With PBE+U, we obtain for the (110) face of manganese(II) pyrovanadate (C2/m, No. 12) (5.0 Å slab) (remark: doubtful: it includes the strain energy of another functional's geometry) a surface energy per unit area of 0.46 J m⁻². With DFT-PBEsol, we obtain for the (111) face of copper (Fm-3m, No. 225) (6.2 Å slab) an average nearest-neighbour interatomic distance of 2.506 angstrom, a slab thickness d between the centres of the outermost atoms of 4.073 angstrom and a closest atom–atom distance of 2.506 angstrom. With MACE-MPA-0 (machine-learned potential), we obtain for GeCu2O4 (I-42m, No. 121) a shear modulus (VRH average) of 35.75 GPa, a VRH Young's modulus of 94.15 GPa, a C11 of 183.4 GPa, a C12 of 96.58 GPa, a C13 of 66.45 GPa and a C33 of 71.95 GPa. With PBE+D4, we obtain for a (110)-oriented film of cadmium(II) selenide (ca. 13 Å thick) a VBM depth below vacuum of 5.75 eV. Calculations on the (10-10) face of niobium(IV) carbide (P6_3/mmc, No. 194) (6.4 Å slab) with DFT-PBE yield a calculated VBM–CBM gap of 0.00 eV. In experiments on bulk NbC (Fm-3m), the band gap is 0 eV (a metal, no gap). With r2SCAN+D3(BJ), we obtain for a sheet of WMoSe4 (C2/m) (2 layers) a calculated VBM–CBM gap of 1.38 eV. When Mo0.5W0.5Se2 (monolayer, P63/mmc) is measured, the optical gap is 1.65 eV (monolayer, 12 K, photoluminescence). With PET-OMat-S+D3(BJ) (machine-learned potential), we obtain for the (11-20) face of LuY2Ni3Sb3 (P3m1, No. 156) (6.7 Å slab) a surface energy per unit area of 1.66 J m⁻². With DFT-PBE, we obtain for the Sn_In defect in indium orthovanadate (Cmcm, No. 63) (doped with 25% tin) (remark: doubtful) a total magnetization of the cell of 0.206 μ_B and a largest local magnetic moment (spin contribution) of 0.053 μ_B. With DFT-PBE, we obtain for the (0001) face of Mn3Ir (P6_3/mmc, No. 194) (7.9 Å slab) (remark: doubtful) a work function Φ of 4.81 eV. With DFT-PBEsol, we obtain for the (100) face of CoNi2 (C2/m, No. 12) (6.0 Å slab) a density of electronic states g(E) within roughly 0.2 eV on either side of the Fermi level of 1.474 states/eV per atom, a spin polarisation of the electronic states near the Fermi level of -79.74 % and a largest local magnetic moment (spin contribution) of 1.742 μ_B. Calculations on cadmium(II) oxide (Fm-3m, No. 225) with RPBE yield a volume of 14.1 Å3/atom. Measurements on it find a volume of 12.94 Å³/atom (diffraction). Calculations on the (100) face of Cu2As (P4/nmm, No. 129) (9.4 Å slab) with r2SCAN+rVV10 yield a density of electronic states g(E) within roughly 0.2 eV on either side of the Fermi level of 0.296 states/eV per atom.